Simulation summary

GGA-PBEsol run on Ta2Si (space group I4/mcm) finished: cell parameter a = 6.139 Å, unit-cell parameter c = 5.037 Å, mass per unit volume = 13.65 g/cm3, average nearest-neighbor distance = 2.586 Å; vs experiment: a = 6.157, c = 5.039 Å (Al2Cu type, tetragonal), density = 13.54 g/cm³ (X-ray)
GGA-PBEsol run on NaCl-type ScSb, external pressure of 1.5 GPa finished: cell parameter a = 5.770 Å, mass per unit volume = 5.763 g/cm3, average nearest-neighbor distance = 2.885 Å, shortest Sc nearest-neighbour distance = 2.885 Å, maximum first-shell Sc–neighbour separation r_max = 2.885 Å, (V − V_0)/V_0 = -1.985 %; vs experiment: ScSb (rock-salt, Fm-3m) at ambient pressure: a = 5.86 Å
GGA-PBEsol run on ZnTe finished: cell parameter a = 6.064 Å, mass per unit volume = 5.747 g/cm3, average nearest-neighbor distance = 2.626 Å, shortest Zn nearest-neighbour distance = 2.626 Å, maximum first-shell Zn–neighbour separation r_max = 2.626 Å; vs experiment: a = 6.108 Å (sphalerite), density = 5.72 g/cm³ (zincblende, 300 K)
r²SCAN run on SiSn (space group P-6m2), -2.4% biaxial strain in the (0001) plane finished: cell parameter a = 4.130 Å, unit-cell parameter c = 7.052 Å, mass per unit volume = 4.679 g/cm3, average nearest-neighbor distance = 2.460 Å, shortest Si nearest-neighbour distance = 2.358 Å, maximum first-shell Si–neighbour separation r_max = 2.561 Å
GGA-PBEsol run on TaNbRu2 (space group P4/mmm) finished: cell parameter a = 3.029 Å, unit-cell parameter c = 6.788 Å, mass per unit volume = 12.69 g/cm3, average nearest-neighbor distance = 2.697 Å
r²SCAN run on Cs2AgBiBr6 double perovskite finished: cell parameter a = 11.34 Å, mass per unit volume = 4.838 g/cm3, average nearest-neighbor distance = 3.056 Å; vs experiment: a = 11.27 Å (cubic double perovskite, single crystal, single-crystal X-ray diffraction)
GGA-PBEsol run on ordered ZnS0.5Te0.5 (space group P3m1, #156), external pressure of 1 GPa finished: cell parameter a = 4.015 Å, unit-cell parameter c = 6.616 Å, mass per unit volume = 5.222 g/cm3, average nearest-neighbor distance = 2.390 Å, shortest S nearest-neighbour distance = 2.303 Å, maximum first-shell S–neighbour separation r_max = 2.405 Å
GGA-PBEsol run on SiC (space group P3m1, #156), uniaxial strain ∥ [1-100]: +2% finished: cell parameter a = 3.127 Å, unit-cell parameter c = 7.822 Å, mass per unit volume = 3.052 g/cm3, average nearest-neighbor distance = 1.800 Å, shortest Si nearest-neighbour distance = 1.888 Å, maximum first-shell Si–neighbour separation r_max = 1.925 Å; vs experiment: unstrained SiC (α (6H), P63mc): density = 3.2 g/cm³
PBE+D3(BJ) run on 1T-SnSSe, +1% biaxial strain parallel to (0001) finished: cell parameter a = 3.791 Å, unit-cell parameter c = 5.828 Å, mass per unit volume = 5.260 g/cm3, average nearest-neighbor distance = 2.654 Å, shortest S nearest-neighbour distance = 2.626 Å, maximum first-shell S–neighbour separation r_max = 2.626 Å
GGA-PBEsol run on rock salt CaTe (space group Fm-3m, #225) finished: cell parameter a = 6.299 Å, mass per unit volume = 4.456 g/cm3, average nearest-neighbor distance = 3.150 Å, average distance between Te and its 6 nearest neighbours = 3.150 Å; vs experiment: a = 6.356 Å (NaCl type, 298 K), density = 4.33 g/cm³ (B1)
GGA-PBEsol run on white tin (Sn), +1.6% biaxial strain parallel to (001) finished: cell parameter a = 5.911 Å, unit-cell parameter c = 3.124 Å, mass per unit volume = 7.224 g/cm3, average nearest-neighbor distance = 3.057 Å, shortest Sn nearest-neighbour distance = 3.057 Å, maximum first-shell Sn–neighbour separation r_max = 3.124 Å; vs experiment: unstrained Sn (white tin (tetragonal), I41/amd): a = 5.82, c = 3.16 Å; unstrained Sn (white, I41/amd): density = 7.304 g/cm³ (293.15 K)
GGA-PBEsol run on B2 RuAl (space group Pm-3m, #221), -1.5% biaxial strain parallel to (111) finished: cell parameter a = 2.956 Å, mass per unit volume = 8.232 g/cm3, average nearest-neighbor distance = 2.546 Å, shortest Al nearest-neighbour distance = 2.546 Å, maximum first-shell Al–neighbour separation r_max = 2.604 Å, strain perpendicular to the (111) plane = 1.044 %; vs experiment: unstrained RuAl (Pm-3m): a = 2.992 Å (quoted from Fleischer et al.); unstrained RuAl (B2, Pm-3m): density = 7.95 g/cm³
r²SCAN run on Al3BN2P2 (space group P-4m2, #115), uniaxial strain ∥ [001]: +1.6% finished: cell parameter a = 3.303 Å, unit-cell parameter c = 9.474 Å, mass per unit volume = 2.919 g/cm3, average nearest-neighbor distance = 1.959 Å, shortest N nearest-neighbour distance = 1.934 Å, maximum first-shell N–neighbour separation r_max = 1.950 Å
GGA-PBEsol run on C15 SrIr2 finished: cell parameter a = 7.640 Å, mass per unit volume = 14.06 g/cm3, average nearest-neighbor distance = 2.857 Å; vs experiment: a = 7.7 Å (C15)
GGA-PBEsol run on B1 ZrC finished: cell parameter a = 4.671 Å, mass per unit volume = 6.728 g/cm3, average nearest-neighbor distance = 2.336 Å, average distance between Zr and its 6 nearest neighbours = 2.336 Å; vs experiment: a = 4.702 Å (powder, Debye-Scherrer X-ray diffraction), density = 6.73 g/cm³ (cubic, 293 K)
GGA-PBEsol run on PbTiO3 (space group P4mm, #99), external pressure of 8 GPa finished: cell parameter a = 3.856 Å, unit-cell parameter c = 3.920 Å, mass per unit volume = 8.636 g/cm3, average nearest-neighbor distance = 2.019 Å, shortest Pb nearest-neighbour distance = 2.578 Å, maximum first-shell Pb–neighbour separation r_max = 2.734 Å; vs experiment: PbTiO3 (macedonite, tetragonal perovskite, P4mm) at ambient pressure: density = 7.82 g/cm³; PbTiO3 (tetragonal, P4mm) at ambient pressure: a = 3.897, c = 4.144 Å
GGA-PBEsol run on rock salt KBr (space group Fm-3m, #225) finished: cell parameter a = 6.556 Å, mass per unit volume = 2.805 g/cm3, average nearest-neighbor distance = 3.278 Å, shortest K nearest-neighbour distance = 3.278 Å, maximum first-shell K–neighbour separation r_max = 3.278 Å; vs experiment: a = 6.53 Å (fcc, 0 K, extrapolated from room temperature to static limit, zero-point motion removed), density = 2.75 g/cm³ (cubic, specific gravity)
GGA-PBEsol run on antifluorite K2Se finished: cell parameter a = 7.602 Å, mass per unit volume = 2.376 g/cm3, average nearest-neighbor distance = 3.292 Å, shortest K nearest-neighbour distance = 3.292 Å, maximum first-shell K–neighbour separation r_max = 3.292 Å; vs experiment: a = 7.68 Å (fluorite, X-ray diffraction), density = 2.29 g/cm³ (cubic, 298 K)
GGA-PBEsol run on alpha2-Ti3Al finished: cell parameter a = 5.682 Å, unit-cell parameter c = 4.605 Å, mass per unit volume = 4.401 g/cm3, average nearest-neighbor distance = 2.796 Å, average distance between Al and its 12 nearest neighbours = 2.826 Å; vs experiment: a = 5.782, c = 4.629 Å (α2, D0_19), density = 4.2 g/cm³
r²SCAN run on half-Heusler LiAlSi, external pressure of 2.5 GPa finished: cell parameter a = 5.841 Å, mass per unit volume = 2.066 g/cm3, average nearest-neighbor distance = 2.529 Å, shortest Si nearest-neighbour distance = 2.529 Å, maximum first-shell Si–neighbour separation r_max = 2.529 Å, (V − V_0)/V_0 = -3.445 %; vs experiment: LiAlSi (MgAgAs type, F-43m) at ambient pressure: a = 5.922 Å
GGA-PBEsol run on B1 LaS, external pressure of 2 GPa finished: cell parameter a = 5.764 Å, mass per unit volume = 5.928 g/cm3, average nearest-neighbor distance = 2.882 Å, shortest La nearest-neighbour distance = 2.882 Å, maximum first-shell La–neighbour separation r_max = 2.882 Å, (V − V_0)/V_0 = -2.088 %; vs experiment: LaS (Fm-3m) at ambient pressure: density = 5.75 g/cm³ (293 K); LaS (rocksalt, Fm-3m) at ambient pressure: a = 5.857 Å (powder XRD)
GGA-PBEsol run on wurtzite GaN (space group P63mc), +0.8% biaxial strain in the (11-20) plane finished: cell parameter a = 3.198 Å, unit-cell parameter c = 5.227 Å, mass per unit volume = 6.046 g/cm3, average nearest-neighbor distance = 1.951 Å, shortest N nearest-neighbour distance = 1.951 Å, maximum first-shell N–neighbour separation r_max = 1.963 Å; vs experiment: unstrained GaN (P63mc): density = 6.087 g/cm³; unstrained GaN (wurtzite, P63mc): a = 3.189, c = 5.185 Å (298 K)
GGA-PBEsol run on CsCl-type YIr finished: cell parameter a = 3.384 Å, mass per unit volume = 12.05 g/cm3, average nearest-neighbor distance = 2.930 Å, average distance between Ir and its 8 nearest neighbours = 2.930 Å; vs experiment: a = 3.4 Å (diffraction)
GGA-PBEsol run on NiAs-type PtSn (space group P63/mmc), -1.2% biaxial strain in the (0001) plane finished: cell parameter a = 4.075 Å, unit-cell parameter c = 5.483 Å, mass per unit volume = 13.22 g/cm3, average nearest-neighbor distance = 2.723 Å, shortest Pt nearest-neighbour distance = 2.723 Å, maximum first-shell Pt–neighbour separation r_max = 2.742 Å; vs experiment: unstrained PtSn (niggliite, P63/mmc): a = 4.1, c = 5.432 Å; unstrained PtSn (niggliite, nickeline group, P63/mmc): density = 13.18 g/cm³